DFT results

Task: estimate the r²SCAN result for a Cd dopant on an In site (Cd_In) (site 2 of 4) in Ni6CuIn5 (P-6m2, No. 187) (1 in 15).
Answer: energy of substitution 0.49 eV

Q: What does PBEsol give for a Hf dopant on a Cu site (Hf_Cu) (site 1 of 2) in kesterite Cu2ZnSnSe4 (1 in 10) (remark: doubtful)?
A: The energy of substitution is -0.15 eV.

Task: estimate the HISS result for RuFeP4 (P2/m, No. 10).
Answer: me* 0.69 mₑ

Q: What does LDA give for a neutral Cu vacancy (6-fold site) in Zr2Cu2P3 (P-1) (28-atom cell)?
A: The electronic density of states near the Fermi level (within about 0.4 eV) is 0.363 states/eV per atom.

Task: estimate the r²SCAN result for a Sn dopant on an In site (Sn_In) in TiAgZnIn (P4mm, No. 99) (1 in 8).
Answer: a-axis lattice constant 2.997 angstrom, unit cell dimension c 7.736 angstrom, avg. dopant–NN distance (12 neighbors) 3.017 angstrom and relative change in volume per atom 0.221 %

Task: estimate the HSE06 result for a Cd dopant on a Si site (Cd_Si) in SiC2N4 (Pn-3m, No. 224) (1 in 4).
Answer: theoretical max. energy gap near EF 4.497 eV, theoretical gap between the highest occupied and lowest unoccupied levels 0.777 eV, net spin magnetisation per cell 2 Bohr magnetons and maximum local spin moment 0.252 Bohr magnetons

Q: What does vdW-DF2 give for the (100) surface of CaAg2SnS4 (I-42m, No. 121) (15.3 Å film)?
A: The ionization energy is 6.03 eV.

Task: estimate the PBEsol result for F substituting for C in rock-salt NbC (Fm-3m) (1 in 16).
Answer: a-axis lattice constant 4.469 angstrom, avg. dopant–NN distance (6 neighbors) 2.446 angstrom and relative change in volume per atom 1.435 %

Task: estimate the HSE06 result for a Ge dopant on a Se site (Ge_Se) in chalcopyrite AgGaSe2 (I-42d, No. 122) (6.25% Ge).
Answer: theoretical max. energy gap near EF 0.939 eV and theoretical gap between the highest occupied and lowest unoccupied levels 0.939 eV
Experimentally, undoped AgGaSe2 (I-42d) has a band gap of 1.76 eV (powder, room-temperature reflectance).

Task: estimate the r²SCAN result for neutral antisite Cu on the Ni sublattice (Cu_Ni) in HfNiCuIn (P-3m1, No. 164) (32-atom cell).
Answer: electronic density of states near the Fermi level (within about 0.4 eV) 0.467 states/eV per atom

Q: What does MS0 give for PtCu6 (R-3, No. 148)?
A: The electronic density of states near the Fermi level (within about 0.2 eV) is 0.311 states/eV per atom.

Task: estimate the r²SCAN result for a neutral C vacancy (site 2 of 3) in Hf6C5O (C2/m) (36-atom cell, from the pure elements).
Answer: defect formation energy 2.31 eV

Task: estimate the r²SCAN result for B2 PtAl (remark: doubtful).
Answer: electronic density of states near the Fermi level (within about 0.4 eV) 0.326 states/eV per atom

Q: What does r²SCAN give for WPd4 (I4/m) (remark: doubtful: two programs disagree under PBEsol)?
A: The real part of the complex refractive index at 589 nm is 5.113.

Task: estimate the HSE06 result for Au2Bi3 (P63/mmc).
Answer: electronic density of states near the Fermi level (within about 0.4 eV) 0.337 states/eV per atom

Q: What does LDA give for the (001) surface of WMo2Si6 (Fmmm, No. 69) (13.6 Å film) (remark: doubtful: it includes the strain energy of another functional's geometry)?
A: The surface energy is 2.51 J/m^2.

Q: What does r²SCAN give for Lu substituting for Y in Y2Co3ZnGe4 (C222) (1 in 6)?
A: The a-axis lattice constant is 5.723 angstrom, the lattice parameter b is 5.724 angstrom, the unit cell dimension c is 9.879 angstrom, the avg. dopant–NN distance (17 neighbors) is 3.152 angstrom and the relative change in volume per atom is -0.522 %.

Task: estimate the r²SCAN result for YRh2Zn4 (P4_2/mnm, No. 136).
Answer: V/N 16.2 Å³ per atom

Task: estimate the HSE06 result for the (11-20) surface of MgCd2Zn2Se5 (R3m, No. 160) (4.1 Å film).
Answer: ionization energy 6.48 eV

Q: What does revTPSS give for CuSn4 (Ccce) (remark: doubtful: it includes the strain energy of another functional's geometry)?
A: The ΔEf is -0.08 eV per atom.

Q: What does r²SCAN give for a neutral vacancy on the Cu sublattice (V_Cu) in cubic KCuF3 (40-atom cell, from the pure elements) (remark: doubtful)?
A: The defect formation energy is 2.11 eV.

Q: What does HSE06 give for the (100) surface of MoGeSi (P4/nmm, No. 129) (5.1 Å film) (remark: doubtful: it includes the strain energy of another functional's geometry)?
A: The surface energy is 2.23 J/m^2.

Task: estimate the HSE12 result for the (100) surface of ZrTiO4 (P-42_1m, No. 113) (7.1 Å film).
Answer: theoretical min. direct gap 4.845 eV
Experiment gives bulk ZrTiO4 (alloy, Pbcn) a band gap of 3.65 eV (diffuse reflectance at room temperature).

Q: What does MACE-MPA-0 (machine-learned potential) give for HfTiMoCo (F-43m, No. 216)?
A: The V/N is 15.6 Å³ per atom.